Calculated properties

## zincblende BeSe [F4̄3m, cubic], uniaxial ε_[110] = +2%, ε⊥ = 0
PBEsol results
static dielectric constant κ: 7.8

## indium gallium aluminum arsenide InGaAlAs₃ [Pmm2, orthorhombic]
HSE06@PBE results
theoretical bandgap energy: 1.42 eV

## yttrium aluminum nitride YAlN₂ [P4/mmm, tetragonal], with the lattice vectors of ScAlN₂
MACE-MPA-0 (machine-learned potential) results
remark: without LO-TO splitting
maximum zone-center phonon frequency (no LO-TO splitting): 712 cm^-1

## indium gallium nitride In₂GaN₃ [P3̄m1, trigonal], (101̄0) in-plane biaxial strain of +2.25%, no out-of-plane cell relaxation
GFN1-xTB (tight binding) results
lowest ω_opt(Γ) (< 0 if imaginary): 46.85 cm^-1

## B20 CoSi [P213], -3% uniaxial strain along [110]
GFN1-xTB (tight binding) results
strain energy: 6.638 meV/atom
uniaxial stress σ (positive in tension): -6.183 GPa

## intermetallic MnFePtNi₅ [Imma, orthorhombic]
PBE results
density: 10.40 g/cm3
average nearest-neighbor distance ⟨dNN⟩: 2.508 angstrom
a: 7.235 angstrom
b-axis length: 7.273 angstrom
lattice parameter c: 7.277 angstrom

## iron antimonide FeSb₂ [Pnnm, orthorhombic]
SevenNet-l3i5 (machine-learned potential) results
formation energy per atom: -0.06 eV atom⁻¹
experimental value: formation enthalpy -15.1 kJ/mol (298 K)

## Pb3CdSeTe3 [Pmmm], -3.6% uniaxial strain along [010]
GFN1-xTB (tight binding) results
atomic volume: 27.7 Å3/atom

## NbZr3N4 [Cmmm], +4.5% shear strain between [001] and [100]
PBE results
density of states within about 0.2 eV of the Fermi energy: 0.396 states/eV per atom
strain energy: 16.73 meV/atom
shear stress: 10.15 GPa

## LuGaO3 [C2/m]
PBE results
density: 8.021 g/cm3
average nearest-neighbor distance ⟨dNN⟩: 1.997 angstrom
a: 11.32 angstrom
b-axis length: 3.210 angstrom
lattice parameter β (conventional cell): 105.2 degrees
⟨d⟩ from the Lu site to its 6 NNs: 2.217 angstrom
experimental value: LuGaO3 (phase not stated): density 8.8 g/cm³

## AsBaNi₂P [I4mm, tetragonal], +0.5% (001) biaxial strain
PET-MAD-S 1.6 (machine-learned potential) results
atomic volume: 19.3 Å3/atom

## LuScAl2O6 [P21/c]
MACE-MPA-0 (machine-learned potential) results
lowest ω_opt(Γ) (< 0 if imaginary): -117.5 cm^-1

## C₂PbSi [P6₃mc, hexagonal], with the lattice vectors of SnSiC₂
PBEsol0 results
theoretical lowest direct bandgap: 3.728 eV

## intermetallic CoNiAu₂Sn₄ [C2/m, monoclinic]
WC results
atomic volume: 19.4 Å3/atom

## CGa₂O [P6̄m2, hexagonal]
PBEsol results
density of states within about 0.2 eV of the Fermi energy: 0.091 states/eV per atom

## Ta2VC3 [P-3m1]
PET-OMat-S (machine-learned potential) results
atomic volume: 10.5 Å3/atom

## MoS₃SeW [P3m1, trigonal], -2% (0001) biaxial strain
PBE+D3(BJ) results
a: 3.116 angstrom
lattice parameter c: 24.71 angstrom
density: 7.273 g/cm3
average nearest-neighbor distance ⟨dNN⟩: 2.423 angstrom
shortest W–neighbor distance in the first coordination shell: 2.400 angstrom
d_max from W to its first coordination shell: 2.401 angstrom

## lanthanum platinum boride LaPt₃B [P6/mmm, hexagonal]
PBEsol results
density of states within about 0.2 eV of the Fermi energy: 0.471 states/eV per atom

## CGeSiSn [Cm, monoclinic], +1.5% (100) biaxial strain
r2SCAN results
density of states within about 0.2 eV of the Fermi energy: 0.276 states/eV per atom

## rubidium calcium indium phosphide RbCaInP₂ [P4̄m2, tetragonal], +2.4% (001) biaxial strain
MACE-MPA-0 (machine-learned potential) results
strain energy: 4.685 meV/atom
half-trace of the in-plane stress tensor (compression negative): 0.875 GPa

## indium gallium aluminum antimonide In₃GaAl₂Sb₆ [Cm, monoclinic], [100] axis strained uniaxially by -2.4%
PBEsol results
atomic volume: 31.4 Å3/atom

## PbSiCl6 [P312], +2.25% shear strain between [11-20] and [0001]
MACE-MPA-0+D3(BJ) (machine-learned potential) results
strain energy: 0.046 meV/atom
shear stress: 0.020 GPa

## yttrium lutetium oxide YLuO₃ [P3m1, trigonal]
SevenNet-0 (machine-learned potential) results
incompressibility: 152 GPa

## lanthanum gallium scandium oxide LaGaSc₂O₆ [R3, rhombohedral]
PBE results
remark: doubtful
CBM effective mass: 3.55 m_0

## silver iodide AgI [P6₃mc, hexagonal], initial space group P63mc
vdW-DF results
atomic volume: 36.9 Å3/atom
experimental value: AgI (P6mm): volume 34.45 Å³/atom (diffraction)

## intermetallic CoAl₃ [R3̄m, rhombohedral]
r2SCAN results
density of states within about 0.2 eV of the Fermi energy: 0.376 states/eV per atom
avg. Fermi velocity vF: 6.273 10⁵ m/s
spin polarization near EF: -32.76 %
largest on-site spin moment: 1.039 μB

## C₈GeSi₇ [P3m1, trigonal]
GLLB-SC results
theoretical bandgap energy: 3.13 eV

## ferroelectric NNaO₂, uniaxial ε_[010] = +2%, ε⊥ = 0
PBE results
static dielectric constant κ: 5.8
experimental value: unstrained NNaO2 (Imm2): static permittivity 8

## Sc3FeBC3 [Cm]
LDA results
density of states within about 0.2 eV of the Fermi energy: 0.542 states/eV per atom
spin polarization near EF: -14.06 %
largest on-site spin moment: 0.976 μB

## Nb₂O₃Se [P3m1, trigonal], -1.5% (0001) biaxial strain
PBE+D3(BJ) results
atomic volume: 13.8 Å3/atom

## ruthenium nickel germanide RuNiGe₄ [R3̄m, rhombohedral], with the lattice vectors of RuNiSi₄
vdW-DF-cx results
density of states within about 0.2 eV of the Fermi energy: 0.362 states/eV per atom

## intermetallic TiTa₅Pt₆ [P2/m, monoclinic], at 12 gigapascals
r2SCAN results
a: 5.615 angstrom
b-axis length: 3.897 angstrom
lattice parameter c: 8.962 angstrom
density: 19.13 g/cm3
average nearest-neighbor distance ⟨dNN⟩: 2.759 angstrom
Pt-site bond distance averaged over the first neighbor shell: 2.876 angstrom